{"formula": "NbMo2Ge2Si4", "sg": "Fmm2", "xc": "DFT (r2SCAN)", "bulk modulus [GPa]": 190}
{"formula": "Zr5WZn2", "sg": "I4/mmm", "case": "ε_biax = -3% in the (110) plane, all other strains zero", "xc": "CHGNet 0.3.0 (machine-learned potential)", "energy relative to the unstrained cell [meV/atom]": 24.49, "mean in-plane stress, positive in tension [GPa]": -6.940}
{"formula": "ordered PbSe0.5Te0.5", "sg": "P-3m1", "xc": "DFT-PBEsol", "volume [Å³/atom]": 38.2}
{"formula": "FeCo2Ni9", "sg": "P4/mmm", "case": "at 4 gigapascals", "xc": "DFT-PBEsol", "net magnetic moment [μB/atom]": 0.95}
{"formula": "TiSiC2", "sg": "R3m", "case": "R3m-ordered, unlike-pair fraction 38%", "xc": "rSCAN", "remark": "doubtful", "hole mass (harmonic mean over directions) [m_e]": 0.763}
{"formula": "MgNiGa", "sg": "I4mm", "xc": "DFT-PBEsol", "density [g/cm³]": 5.891, "mean distance to the nearest neighbour [Å]": 2.531, "lattice constant a [Å]": 3.074, "lattice constant c [Å]": 9.108, "mean distance from the Ni site to its 14 nearest neighbours [Å]": 2.806}
{"formula": "Ti2NbTe4", "sg": "C2/m", "case": "(001) plane strained biaxially by +0.75%", "xc": "DFT-PBEsol", "net magnetic moment [μB/atom]": 0.10}
{"formula": "AuAsSe", "sg": "P21/m", "case": "at 4.5 gigapascals", "xc": "PET-OMat-S (machine-learned potential)", "volume [Å³/atom]": 20.0}
{"formula": "CoCuAl", "sg": "I4mm", "xc": "revTPSS", "density of states within about 0.2 eV of the Fermi level [states/eV per atom]": 0.459, "mean Fermi velocity [10⁵ m/s]": 4.060}
{"formula": "As4Te3", "sg": "R-3m", "case": "-0.8% biaxial strain in the (0001) plane", "xc": "hybrid DFT (HSE06)", "theoretical band gap [eV]": 0.00}
{"formula": "Fe5Ni6Ge", "sg": "Immm", "xc": "SOGGA11", "density of states within about 0.4 eV of the Fermi level [states/eV per atom]": 0.953, "spin polarisation near the Fermi level [%]": -38.10, "largest spin moment on one atom [μB]": 2.565}
{"formula": "GdAlH6", "sg": "R-3m", "xc": "SevenNet-l3i5 (machine-learned potential)", "lowest optical phonon at the zone centre (negative if imaginary) [cm⁻¹]": -275.0}
{"formula": "YRu", "sg": "Pm-3m", "case": "-2.25% axial strain in the [111] direction", "xc": "AM05", "density of states within about 0.2 eV of the Fermi level [states/eV per atom]": 0.895, "mean Fermi velocity [10⁵ m/s]": 5.331, "energy relative to the unstrained cell [meV/atom]": 2.939, "uniaxial stress, positive in tension [GPa]": -2.411}
{"formula": "RbLiCrO4", "sg": "P31c", "xc": "DFT-PBEsol", "volume [Å³/atom]": 16.3, "lab value": "RbLiCrO4 (P63): volume 16.89 Å³/atom (diffraction)"}
{"formula": "TaW4CrN6", "sg": "P-6m2", "xc": "MGGAC", "density of states within about 0.4 eV of the Fermi level [states/eV per atom]": 0.452, "spin polarisation near the Fermi level [%]": 0.26, "largest spin moment on one atom [μB]": 3.370}
{"formula": "ordered GaTe0.5Se0.5", "sg": "Ima2", "case": "(001) plane strained biaxially by +3%", "xc": "evGW0@r²SCAN", "theoretical smallest direct gap [eV]": 0.833, "lab value": "GaTe0.5Se0.5 (alloy, monoclinic, C2/m): band gap 1.8 eV (nanostructure, photoluminescence)"}